Calculated properties

At the hybrid DFT (HSE06) level, CdB2PbO6 [R-3, #148] ((10-10)-plane biaxial strain: +1.2%) shows a theoretical VBM–CBM gap of 2.69 eV.
At the hybrid DFT (HSE06) level, Mg4ZnS4Se [R3m, #160] shows a theoretical VBM–CBM gap of 3.29 eV.
According to rev-vdW-DF2, Mg2LaAg [F-43m, #216] has a theoretical VBM–CBM gap of 0.00 eV.
At the AM05 level, Ta8AlGaGe2 [P422, #89] (biaxially strained by +2.4% in the (001) plane, cell otherwise fixed) shows a theoretical VBM–CBM gap of 0.00 eV.
At the SCAN+rVV10 level, InGa5Sb6 [P31m, #157] shows a theoretical VBM–CBM gap of 0.00 eV.
At the DFT (PBEsol) level, CsYCdCl6 [P312, #149] shows a theoretical VBM–CBM gap of 4.14 eV.
According to r2SCAN+rVV10+SOC, PbBr3 [C2/m, #12] (shear strain of +3.38% between the [100] and [010] directions) has a theoretical VBM–CBM gap of 2.04 eV.
According to r2SCAN0+SOC, In3AlAsP3 [Pmm2, #25] has a theoretical VBM–CBM gap of 2.65 eV.
According to MVS, lithium zirconate [Cmmm, #65] has a theoretical VBM–CBM gap of 4.29 eV. As measured, Li2ZrO3 (C2/c) has a smallest direct gap of 5.5 eV (powder, UV-vis diffuse reflectance).
At the DFT (LDA) level, ZrSnO4 [P2_1/c, #14] shows a theoretical VBM–CBM gap of 2.52 eV.
At the RS-DDH level, KBrF2 [C2/m, #12] shows a theoretical VBM–CBM gap of 7.02 eV.
According to MVS, CuHg2GaSe4 [I-4, #82] has a theoretical VBM–CBM gap of 0.59 eV.